{"compound": "LaPd5P", "space_group": "P4/mmm", "method": "HISS+SOC", "electronic density of states near the Fermi level (within about 0.2 eV) [states/eV per atom]": 0.343}
{"compound": "cubic TiAl3 (titanium trialuminide)", "space_group": "Pm-3m", "system": "at a pressure of 12 GPa", "method": "DFT (PBEsol)", "calculated E_g [eV]": 0.00, "experiment": "TiAl3 (phase not stated) at ambient pressure: band gap 0 eV (metallic, no gap)"}
{"compound": "WRu3In2", "space_group": "P4/mmm", "method": "SCAN+rVV10", "volume [Å^3/atom]": 15.7}
{"compound": "Ag2VPO6", "space_group": "C2/m", "system": "-2% biaxial strain in the (010) plane", "method": "MACE-MPA-0 (machine-learned potential)", "volume [Å^3/atom]": 12.9, "experiment": "unstrained Ag2VPO6 (C2/m): volume 12.33 Å³/atom (diffraction)"}
{"compound": "Be2HgZn3O6", "space_group": "P3m1", "method": "r2SCAN meta-GGA", "minimum optical phonon frequency ω_min at the Γ point (imaginary modes negative) [1/cm]": 13.63}
{"compound": "orthorhombic SnGeO4", "space_group": "Cmmm", "system": "(001) in-plane biaxial strain of -1.5%", "method": "DFT (PBEsol)", "volume [Å^3/atom]": 10.6}
{"compound": "orthorhombic ZrGe (zirconium monogermanide)", "space_group": "Cmcm", "method": "DFT (PBEsol)", "volume [Å^3/atom]": 18.3}
{"compound": "SrInSn4", "space_group": "C2/m", "method": "HISS", "electronic density of states near the Fermi level (within about 0.4 eV) [states/eV per atom]": 0.332}
{"compound": "monoclinic K2CsH6N3", "space_group": "Cm", "method": "revTPSS", "remark": "doubtful", "directional harmonic mean hole mass ⟨1/m_h*⟩⁻¹ [m0]": 1.649}
{"compound": "rhombohedral SnPbSSe", "space_group": "R3m", "method": "r2SCAN meta-GGA", "cell length a [Å]": 4.241, "ρ [g/cm3]": 6.727}
{"compound": "triclinic HgNa2Br2I2", "space_group": "P1", "method": "HSE03+SOC", "calculated E_g^dir [eV]": 3.033, "directional harmonic mean hole mass ⟨1/m_h*⟩⁻¹ [m0]": 1.231}
{"compound": "orthorhombic NiPtMoW", "space_group": "Pmmm", "method": "HSEsol", "calculated E_g [eV]": 0.00}
{"compound": "tetragonal LaSc4", "space_group": "I4/m", "method": "PET-MAD-S 1.6 (machine-learned potential)", "volume [Å^3/atom]": 27.3}
{"compound": "cubic TaHf3C", "space_group": "Pm-3m", "method": "r2SCAN meta-GGA", "volume [Å^3/atom]": 18.1}
{"compound": "Al5Bi2AsSe3", "space_group": "Pmm2", "method": "SevenNet-l3i5 (machine-learned potential)", "transverse sound velocity v_t of the polycrystalline aggregate [km s⁻¹]": 1.610, "Debye temperature Θ_D from the average sound velocity [K]": 173.0}
{"compound": "tetragonal CuNbBaAs2", "space_group": "I-4m2", "method": "MACE-MPA-0 (machine-learned potential)", "remark": "without LO-TO splitting", "highest optical phonon frequency at Γ [1/cm]": 213}